Computed values

PBEsol run on rock-salt SnTe (Fm-3m) finished: Hill shear modulus = 31.62 GPa, E_Hill = 77.72 GPa, second-order elastic constant C11 = 139.8 GPa, second-order elastic constant C12 = 1.78 GPa, second-order elastic constant C44 = 17.60 GPa, Hill-averaged Poisson ratio = 0.229 [experiment: shear modulus = 20.8 GPa (isotropic average of measured elastic constants), Young's modulus = 51.2 GPa (ultrasonic pulse echo), C11 = 112.5 GPa (298 K), C12 = 2.1 GPa (298 K), C44 = 11.72 GPa (298 K), Poisson's ratio = 0.267 (isotropic average of measured elastic constants)]
r2SCAN run on trigonal ordered In0.5Ga0.5As (P3m1) finished: Hill shear modulus = 34.89 GPa, E_Hill = 88.28 GPa, second-order elastic constant C11 = 111.1 GPa, second-order elastic constant C12 = 41.44 GPa, second-order elastic constant C13 = 30.17 GPa, second-order elastic constant C33 = 139.2 GPa